monoclinic ZrO2 / BLYP / calculated band gap 3.7 eV; vs observed: band gap 5.83 eV (monoclinic, direct)
Ta2O5 (tantalum oxide) (Cm) / PBE0@PBE / calculated smallest direct gap 5.687 eV; vs observed: Ta2O5 (Amm2): band gap 4.0 eV (powder, diffuse reflectance)
TiN (titanium nitride) / WC / density of states within about 0.2 eV of the Fermi level 0.404 states/eV per atom / mean Fermi velocity 7.304 10⁵ m/s
BaPt2S3 (P41212), +1.6% biaxial strain in the (001) plane / PET-OMAD-S (machine-learned potential) / energy relative to the unstrained cell 3.002 meV/atom / mean in-plane stress, positive in tension 1.273 GPa
rocksalt NbC / DFT-PBEsol / volume 11 Å³/atom; vs observed: volume 11.16 Å³/atom (diffraction)
Ga2In4P3As3 (Cm), -2% uniaxial deformation along [001] / DFT-r2SCAN / calculated band gap 0.7 eV
h-BN (P63/mmc), +0.5% biaxial strain in the (0001) plane / GW (G0W0@PBE) / calculated smallest direct gap 4.877 eV; vs observed: BN (hexagonal (layered), P63/mmc): smallest direct gap 6.42 eV (film, 300 K, photocurrent excitation spectroscopy)
HfGa (P-6m2) / DFT-PBE / formation energy -0.3 eV/atom